DFT results

antimony telluride (Sb2Te3) [No. 166], neutral Cu_i center, periodic cell with 35 atoms
functional: DFT (LDA)
computed gap between the highest occupied and lowest unoccupied levels: 0.000 eV

TaW2 [Fmmm], (010) surface, 11.5 Å film
functional: DFT-PBEsol
remark: doubtful: it includes the strain energy of another functional's geometry
surface energy: 3.31 J/m²

RhCo2 [P3m1], Ni substituting for Rh (site 2 of 4), 8.33% Ni
functional: DFT-PBEsol
density of states within about 0.4 eV of the Fermi energy: 1.161 states/eV per atom
degree of spin polarisation around E_F: -20.31 %
total spin magnetic moment of the cell: 45.61 μB
maximum spin magnetic moment on a single atom: 1.844 μB

AlAs3Ga2 [No. 115], neutral V_As center (site 3 of 3), 24 atoms per supercell, pure elements as reference
functional: vdW-DF2
remark: doubtful: it includes the strain energy of another functional's geometry
E_form: 1.62 eV

beta-Mn-type Al2CMo3
functional: DFT-PBE
remark: doubtful: it includes the strain energy of another functional's geometry
formation energy per atom: -0.20 eV/atom

Al3Ga4InP8 [No. 6]
functional: DFT-PBEsol
volume per atom: 20.8 Å³ per atom

titanium disilicide (TiSi2) [No. 11]
functional: DFT-PBE
density of states within about 0.4 eV of the Fermi energy: 0.281 states/eV per atom

AsCoLi [No. 129], (100) surface plane, d_slab = 9.4 Å
functional: DFT-PBEsol
remark: doubtful: it includes the strain energy of another functional's geometry
surface energy: 1.25 J/m²

titanium dioxide-B, (110) surface plane, d_slab = 10.7 Å
functional: DFT-PBEsol
ionisation energy: 7.34 eV
measured: TiO2 (P42/mnm): ionisation energy = 7.67 eV (single crystal, (110) face, UPS work function plus XPS valence-band edge)

S6TiZr [No. 6]
functional: PET-OMat-S+D3(BJ) (machine-learned potential)
formation energy per atom: -1.25 eV/atom

MoVS3Se [P3m1], Nb substituting for V, 1 in 4
functional: PBE+D3(BJ)
a-axis lattice constant: 3.196 Å
c-axis length: 12.09 Å
⟨d⟩ from the doped site to its 6 NNs: 2.482 Å
atomic volume change ΔΩ/Ω_0: 1.584 %

Cd2IP [No. 156], neutral V_Cd center (4-fold site), 36 atoms per supercell, pure elements as reference
functional: MACE-MPA-0 (machine-learned potential)
E_form: 0.43 eV

Cd5S4Se [No. 160], (11-20) surface plane, d_slab = 8.3 Å
functional: DFT-r2SCAN
ionisation energy: 6.20 eV

CsSb2S4 [P-1], neutral Sb vacancy (site 2 of 2), 28-atom cell
functional: PBE0
remark: doubtful
computed largest eigenvalue gap in the neighborhood of the Fermi level: 1.472 eV
measured: undoped CsSb2S4 (P-1): optical gap = 2.05 eV (at an unstated temperature)

In3Al2P3As2 [Cm], (010) surface, 4.1 Å film
functional: HSE06@PBE
computed smallest valence-to-conduction band gap at the same k-point: 2.615 eV

AlIn4P4Sb [No. 82]
functional: DFT-PBEsol
a-axis lattice constant: 9.323 Å
c-axis length: 5.904 Å
ρ: 4.737 g/cm3
average distance from each atom to its closest neighbor: 2.489 Å
minimum interatomic distance: 2.392 Å

HgIn [No. 166], neutral V_Hg center, periodic cell with 32 atoms
functional: DFT (LDA)
density of states within about 0.4 eV of the Fermi energy: 0.435 states/eV per atom

2H-niobium disulfide [No. 194], freestanding sheet, 1 ML
functional: PBE+D3(BJ)
energy of cleavage: 0.53 J/m²

MoRu3 [No. 225]
functional: MACE-MPA-0 (machine-learned potential)
volume per atom: 14.8 Å³ per atom

CoNiSi2, (110) film, about 9 Å thick ({110} on the underlying tetragonal axes)
functional: DFT-PBE
a-axis lattice constant: 4.415 Å
unit-cell parameter b: 4.745 Å
average distance from each atom to its closest neighbor: 2.309 Å
z_max − z_min of the atomic positions: 6.700 Å

Cu2N2Sr [No. 10]
functional: DFT-r2SCAN
volume per atom: 14.0 Å³ per atom

AlInNb6 [No. 200], Ta_Nb center, dopant: Ta, 16.7%
functional: LAK
density of states within about 0.4 eV of the Fermi energy: 1.169 states/eV per atom

aluminum chloride (AlCl3) [No. 12], freestanding sheet, N = 3 layers
functional: PBE+D3(BJ)
average distance from each atom to its closest neighbor: 2.330 Å
z_max − z_min of the atomic positions: 14.42 Å
mean layer spacing: 5.877 Å

ZnSiBi2 [R3m]
functional: DFT-PBE
formation energy per atom: 0.25 eV/atom

Cu3Ti-type Cu3Sn
functional: DFT-r2SCAN
remark: doubtful: it includes the strain energy of another functional's geometry
formation energy per atom: 0.02 eV/atom
measured: formation enthalpy = -32.8 kJ/mol (orthorhombic Cu3Ti type)

GePt4Si3 [No. 6], Cu_Pt center (site 3 of 4), 1 out of 16
functional: r²SCAN+rVV10
density of states within about 0.4 eV of the Fermi energy: 0.246 states/eV per atom

L21 AlRu2Ti, Pt_Ru center, 1 out of 16
functional: rev-vdW-DF2
remark: doubtful: it includes the strain energy of another functional's geometry
energy of substitution: -1.47 eV

AsIn5P3Sb [No. 8], neutral As_P center (site 2 of 3), periodic cell with 30 atoms
functional: DFT-PBE
average outward displacement of the defect's nearest neighbors: 0.064 Å
greatest distance moved by any host atom: 0.066 Å

HgPb2Sn [No. 8], (010) surface plane, d_slab = 5.1 Å
functional: DFT-r2SCAN
density of states at the Fermi level: 0.401 states/eV per atom

WRuO4 [Cmmm], (100) surface, 3.4 Å film
functional: DFT-PBE
surface energy: 1.90 J/m²

HfTa2C3 [I4/mmm]
functional: DFT-PBEsol
volume per atom: 11.3 Å³ per atom

C8Hf7Zr [No. 123]
functional: DFT-PBE
density of states within about 0.4 eV of the Fermi energy: 0.137 states/eV per atom
Voigt–Reuss–Hill shear modulus: 182.8 GPa
modulus of elasticity (Hill average): 436.9 GPa
elastic tensor component C11: 507.1 GPa
elastic tensor component C12: 106.5 GPa
elastic tensor component C13: 103.0 GPa